First-principles data

formula & symmetry & system & lab value & method & average volume per atom [Å³ per atom] \\
\hline
ReO3-type iron trifluoride & Pm-3m & +0.8% biaxial strain in the (001) plane & unstrained FeF3 (R-3c): volume 12.98 Å³/atom (diffraction) & r2SCAN meta-GGA & 14.6 \\